Computed values

According to r²SCAN, Ni3Zn2As (R-3m) has a volume of 13 Å³/atom.

At the r2SCAN+rVV10 level, the rubidium titanium chloride RbTiCl5 (Imm2, no. 44) shows a volume of 35 Å³/atom.

According to r²SCAN, the calcium rhodium silicide Ca2Rh12Si7 (P-3, no. 147) has a volume of 15 Å³/atom.

According to r2SCAN+U, K2UI2Cl4 (C2/m, no. 12) has a volume of 37 Å³/atom.

According to r2SCAN+rVV10, strontium hafnium sulfide (R-3, no. 148) has a volume of 25 Å³/atom.

At the r²SCAN level, the potassium beryllium gallium fluoride KBe2GaF8 (C2/m, no. 12) shows a volume of 13 Å³/atom.

According to r2SCAN+U, Mn7W(PO4)12 (P1, no. 1) has a volume of 12 Å³/atom.

According to r²SCAN, SmIr4B4 (P42/n) has a volume of 13 Å³/atom.

At the r2SCAN+rVV10 level, the barium indium phosphide BaIn2P2 (P2_1/c, no. 14) shows a volume of 27 Å³/atom. Measurements on BaIn2P2 (P21/m) find a volume of 26.92 Å³/atom (90 K, diffraction).

According to r²SCAN, RbSnPO4 (P2_1/m, no. 11) has a volume of 20 Å³/atom.

At the r2SCAN+rVV10 level, the ytterbium yttrium selenide YbYSe3 (Cmcm, no. 63) shows a volume of 25 Å³/atom.

According to r²SCAN, intermetallic Ta2MoRh (Fm-3m, no. 225) has a volume of 16 Å³/atom.

At the r²SCAN level, the scandium nickel phosphide Sc2NiP2 (P6_3/mmc, no. 194) shows a volume of 16 Å³/atom.

According to r²SCAN, Mn2IrPt9 (P4/mmm) has a volume of 15 Å³/atom.

According to r2SCAN+rVV10, ordered BaTe0.75Se0.25 (Cmmm, no. 65) has a volume of 41 Å³/atom.

At the r²SCAN level, intermetallic TiCo6Zn5 (P2/m, no. 10) shows a volume of 12 Å³/atom.

At the r²SCAN level, the strontium titanium bismuth oxide SrTi2Bi2O (P4/mmm, no. 123) shows a volume of 23 Å³/atom.

At the r²SCAN level, the strontium calcium germanide SrCaGe3 (Cmcm, no. 63) shows a volume of 26 Å³/atom.

At the r2SCAN+rVV10 level, Cs2GeBr5F (I4mm, no. 107) shows a volume of 32 Å³/atom.

At the r²SCAN level, intermetallic Ni3Pt4 (R3, no. 146) shows a volume of 14 Å³/atom.

At the r2SCAN+rVV10 level, Ca6Br5Cl7 (Amm2, no. 38) shows a volume of 30 Å³/atom.

At the r²SCAN level, the platinum tin germanide Pt7SnGe2 (I4/mmm, no. 139) shows a volume of 16 Å³/atom.

At the r2SCAN+rVV10 level, Sr6TeSe3S2 (C2/m, no. 12) shows a volume of 30 Å³/atom.

According to r²SCAN, Y4HfIr5 (P4/mmm) has a volume of 19 Å³/atom.